First-principles data

Compound	Space group	System	Method	Remark	Result	experimental value
TeMoO6	P4/mmm, No. 123	at p = 4.5 GPa	PET-OMAD-S (machine-learned potential)	-	volume 13.8 Å^3/atom	-
TiWNi2Si4	P2/m, No. 10	-	PET-OMat-S (machine-learned potential)	-	G_Hill 74.02 GPa; Hill-averaged Young's modulus 192.3 GPa	-
Zr2MoN3	P-3m1, No. 164	-	DFT (PBEsol)	-	DOS within ~0.2 eV of E_F 0.511 states/eV per atom	-
SiGe	Pmma, No. 51	-	PET-OMat-S (machine-learned potential)	-	B_0 72 GPa	-
Mn6FeNi7	P4/mmm, No. 123	biaxial ε_∥ = -3%, (001) plane	DFT (PBE)	-	net spin moment 2.13 μB/atom	-
LiSb2NbO6	P4mm, No. 99	-	r²SCAN+rVV10	-	hole effective mass (harmonic mean over directions) 1.034 m_0	-
CoMoSi2	P4/mmm, No. 123	-	DFT (PBE)	without LO-TO splitting	highest-frequency Γ mode without LO–TO splitting 403 cm^-1	-
Cs2AgSbBr6 double perovskite	Fm-3m, No. 225	biaxial ε_∥ = -2%, (001) plane	DFT-LDA	-	volume 31.7 Å^3/atom	-
ScPb2SbO6	P4/mmm, No. 123	-	DFT (PBE)	-	B_0 141 GPa	-
SnV2S6	-	nanosheet	WC	-	net spin moment 0.21 μB/atom	-
δ-WN	P-6m2, No. 187	-	DFT (PBE)	-	lowest zone-center optical phonon frequency (negative if imaginary) 449.1 cm^-1	-
YGaAlN3	Imm2, No. 44	-	DFT (PBE)	-	mass density 5.630 g/cm^3; mean nearest-neighbor separation 2.101 Å; cell parameter a 3.104 Å; b-axis lattice constant 4.635 Å; c 9.336 Å; mean bond length between the Y site and its 6 nearest neighbours 2.334 Å	-
fcc Pt	-	-	revPBE	-	C44 67.68 GPa	C44 = 76.5 GPa (fcc)
rhombohedral ScCuO2	-	under uniaxial strain of +2.4% in the [0001] direction, other dimensions fixed	PBE0	-	computed smallest valence-to-conduction band gap at the same k-point 4.483 eV	unstrained ScCuO2 (3-layer polytype, R-3m): optical gap = 3.88 eV (powder, UV-vis absorption spectra)
Ga2PAs	Pm, No. 6	biaxial ε_∥ = +1.2%, (010) plane	GLLB-SC	-	hole effective mass (harmonic mean over directions) 0.193 m_0	-
ZnTe	P6422, No. 181	biaxial ε_∥ = +0.75%, (0001) plane	DFT-LDA	without LO-TO splitting	highest-frequency Γ mode without LO–TO splitting 206 cm^-1	unstrained ZnTe (F-43m): highest zone-centre phonon = 176.8 cm⁻¹ (inelastic neutron scattering at room temperature)